Simulation summary

| crystal | space group | system | method | average volume per atom [Å³ per atom] | experimental value |
|---|---|---|---|---|---|
| Zr3O | P6322 | +1% biaxial strain in the (0001) plane | SevenNet-l3i5 (machine-learned potential) | 18 | unstrained Zr3O (R-3c): volume 17.83 Å³/atom (diffraction) |
| monoclinic PbBiSbTe₄ | P2₁/m | - | r2SCAN+rVV10 | 34 | - |